[vdW-DF-cx] O4 Ti1 Zr1 in No. 113, (100) surface, 9.5 Å thick film: ionization energy = 7.26 eV
[HSE06] zinc telluride (ZnTe), (110) surface, 8.7 Å thick film: ionization energy = 5.77 eV [experimental value: ionisation energy = 5.76 eV ((110) face)]
[HSE03] S1 Sn3 Te2 in No. 164, (10-10) surface, 15.0 Å thick film (remark: doubtful: the step to a band edge, which was taken from another method's bands, may not hold here): ionization energy = 4.33 eV
[PBE] indium(III) oxide (In2O3) in No. 60, (100) surface, 8.0 Å thick film: ionization energy = 5.86 eV [experimental value: In2O3 (Ia-3): ionisation energy = 8.15 eV]
[LDA] Se8 Sn3 Zr1 in No. 164, 2D form, layer count 2: ionization energy = 6.25 eV
[rev-vdW-DF2] Ge4 S1 Se1 Te2 in No. 6, 2D form, 1 ML (remark: doubtful): ionization energy = 4.71 eV
[PBE+D3(BJ)] Ga1 In1 Se2 in No. 160, 2D form, layer count 3 (remark: doubtful): ionization energy = 5.66 eV
[PBEsol] NaSb in P21/c, (001) surface, 16.7 Å film: ionization energy = 3.19 eV